First-principles data

PBEsol+D3 predicts that rhombohedral BiAlF6 [R-3] (at 4 GPa) has a V/N of 12.1 Å³ per atom.
rVV10 predicts that Hf2ZrSnSe8 [P3m1] (+3.6% shear strain between [11-20] and [0001]) (remark: without LO-TO splitting) has a top zone-centre optical mode of 245 cm-1.
GGA-PBEsol gives orthorhombic HCdOF [Pnma] an enthalpy of formation of -1.52 eV per atom.
DFT-LDA gives MgRuPdIn [F-43m] (-0.8% biaxial strain in the (111) plane) an electronic DOS in a window of about ±0.2 eV centered on the Fermi energy of 0.398 states/eV per atom, a Fermi velocity averaged over the Fermi surface of 5.743 10⁵ m/s, an E(ε) − E(0) of 2.192 meV/atom and an average of the two in-plane principal stresses (tension taken as positive) of -2.682 GPa.
GGA-PBEsol predicts that YCoIn2 [Cmcm] has an enthalpy of formation of -0.35 eV per atom.
vdW-DF3-opt1 predicts that orthorhombic MgY2Cu [Cmmm] has a V/N of 23.4 Å³ per atom.
AK13 predicts that Ba4SrO5 [I4/m] (+3.38% shear strain between [110] and [001]) has an average high-frequency dielectric constant of 3.650 and a directionally averaged long-wavelength refractive index of 1.910.
MACE-MPA-0 (machine-learned potential) gives K2H2Se [C2/c] a compression modulus of 13 GPa.
r²SCAN gives rhombohedral Na5Sn2 [R-3m] an electronic DOS in a window of about ±0.2 eV centered on the Fermi energy of 0.256 states/eV per atom.
GFN1-xTB (tight binding) predicts that Ga4N3As [P3m1] (+3% biaxial strain in the (10-10) plane, other dimensions held) has an E(ε) − E(0) of 15.58 meV/atom and an average of the two in-plane principal stresses (tension taken as positive) of 4.961 GPa.
GGA-PBEsol predicts that cinnabar CdTe [P3121] (+1.2% biaxial strain in the (10-10) plane) (remark: without LO-TO splitting) has a top zone-centre optical mode of 163 cm-1. Experiment gives unstrained CdTe (F-43m) a highest zone-centre phonon of 141 cm⁻¹ (Raman scattering).
PET-OMat-S+D3(BJ) (machine-learned potential) gives ilmenite-type ZnGeO3 [R-3] a V/N of 10.1 Å³ per atom.